Computed values

compound	space group	case	experiment	theory	remark	result
rhombohedral ZrGe2N4	R-3m, #166	-	-	r²SCAN+rVV10	-	density 5.80 g cm⁻³; energy relative to competing phases 100 meV atom⁻¹; atomization energy per atom 5.43 eV per atom
MgRhF6	R-3	-	-	DFT-r2SCAN	-	density 4.10 g cm⁻³; energy relative to competing phases -45 meV atom⁻¹; atomization energy per atom 4.06 eV per atom
ScPd3H	Pm-3m	(111) surface	-	r²SCAN+rVV10	-	surface energy per unit area 1.43 J/m^2
wolframite-type WMgO4	-	-	-	DFT-r2SCAN	-	conduction-band density of states effective mass 2.92 m_0; smallest principal value of the conduction-band effective mass tensor 2.01 m_0; m*_e along the heaviest axis 6.39 m_0; CB to CB+1 separation ΔE at the CBM k-point 0.56 eV; hole DOS mass 7.99 m_0; lowest hole effective mass in any crystal direction 2.38 m_0
trigonal cobalt chloride CoCl2	P-3m1, #164	-	-	r²SCAN+rVV10	-	exfoliation energy per unit area 14.0 meV Å⁻²
rutile SnO2	P4_2/mnm, #136	-	volume 11.92 Å³/atom (diffraction)	DFT-r2SCAN	-	atomic volume 12.1 Å³ per atom
tetragonal TiNbPt8 intermetallic	P-4m2, #115	-	-	DFT-r2SCAN	-	atomic volume 15.4 Å³ per atom
rhombohedral Y4C2PI	R-3m, #166	-	-	r²SCAN+rVV10	-	atomic volume 21.3 Å³ per atom
orthorhombic PtIn3 intermetallic	Cmce, #64	(100) facet	-	DFT-PBE	-	work function 3.73 eV
Co2AlSi2	P-3m1	-	-	DFT-r2SCAN	-	formation energy per atom -0.45 eV per atom
trigonal LaGeBO5	P3_1, #144	-	volume 12.23 Å³/atom (diffraction)	DFT-r2SCAN	-	atomic volume 12.2 Å³ per atom
AlSb/GaSb (ε = +0%, cation-first stacking, Ge–Ge pairs)	-	-	-	VASP (PBE)	positive if it keeps its carrier in the second material	valence band edge offset 0.762 eV; conduction band discontinuity 0.341 eV
monoclinic TlSbO2	P2_1/m, #11	-	-	DFT-HSE06	-	calculated band gap 2.89 eV
Nd3Sc4Mg13	P4mm	-	-	DFT-r2SCAN	-	formation energy per atom -0.08 eV per atom
orthorhombic sodium zinc aluminum fluoride NaZnAlF6	Imma, #74	-	-	DFT-r2SCAN	-	atomic volume 13.8 Å³ per atom
threefold vacancy beside Nb and Sr in HfO2 at Δμ(O) = −2 eV	-	-	-	DFT-HSE06	Fermi level 2 eV below the conduction edge	E_form 2.76 eV
hexagonal lanthanum yttrium copper hydride LaYCu4H	P-6m2, #187	-	-	DFT-r2SCAN	-	largest atom-resolved magnetic moment 0.06 Bohr magnetons; magnetisation μ_0M 0.03 T; absolute DOS spin polarization at E_F 9 %
rhombohedral Ca6TeO12	R-3, #148	-	-	DFT-HSE06	-	calculated band gap 4.06 eV
rock-salt RbH	Fm-3m, #225	-	volume 27.50 Å³/atom (diffraction)	r²SCAN+rVV10	-	atomic volume 26.3 Å³ per atom
elpasolite YNaCs2Br6	-	-	YNaCs2Br6 (Fm-3m): density 3.9 g/cm³ (Ce-doped)	DFT-r2SCAN	-	density 3.91 g cm⁻³; energy relative to competing phases -15 meV atom⁻¹; atomization energy per atom 3.56 eV per atom
tetragonal BaIr2Sn2 intermetallic	P4/nmm, #129	-	-	DFT-PBE	-	calculated band gap 0.00 eV
MoS2: monolayer MoS2 with 3 O added, structure 9cad2b	-	-	-	our DFT code (PBEsol)	-	energy referenced to the starting point -4.28 eV
orthorhombic thorium iridium tin germanide Th3Ir3Sn2Ge	Amm2, #38	-	-	DFT-PBEsol	-	calculated band gap 0.00 eV
orthorhombic LuNiGa4 intermetallic	Cmcm, #63	interstitial hydrogen atom	-	DFT-r2SCAN	-	binding energy E_b of one inserted H atom -0.63 eV; effective volume of one added hydrogen atom 3.9 Å3; Δμ_tot of the cell upon incorporation of a single H atom 0.00 Bohr magnetons
hexagonal hafnium selenide Hf2Se	P6_3/mmc, #194	-	-	r²SCAN+rVV10	-	total magnetic moment per atom 0.00 μB/atom
CH2BrI	-	-	-	Quantum ESPRESSO (B86bPBE-XDM)	-	U_latt 57.2 kJ/mol; molar vol. 59.2 cm³/mol; density 3.73 g cm⁻³
hexagonal BSe	P6_3mc, #186	-	-	r²SCAN+rVV10	-	energy relative to competing phases -97 meV atom⁻¹
hexagonal BaAg2 intermetallic	P6/mmm, #191	-	-	DFT-r2SCAN	-	calculated band gap 0.00 eV
tetragonal CuLaSbAs(102) surface	P4/nmm, #129	-	-	learned potential, on a structure that it relaxed and DFT didn't	-	hydrogen adsorption energy predicted by a machine-learning interatomic potential on a structure optimised by the potential rather than by DFT -0.20 eV; CH3 adsorption energy E_ads by machine-learned force field (MLFF-optimised geometry, not re-optimised with DFT) 0.40 eV; machine-learning force field (MLFF) ΔE_ads(H) − ΔE_ads(CH3) after MLFF relaxation with no DFT refinement -0.60 eV
Lu3Si5 on silicon doped at 3 × 10²⁰ cm⁻³ with bismuth occupying 1/3 of the sites in plane 2	-	-	-	DFT-PBE	-	work of separation 1.68 J/m^2
LaH2	P-3m1	-	LaH2 (Fm-3m): volume 15.00 Å³/atom (diffraction)	r²SCAN+rVV10	-	atomic volume 15.8 Å³ per atom
Mn5Si3-type Y5Si3	-	-	-	DFT-r2SCAN	-	atomic volume 24.8 Å³ per atom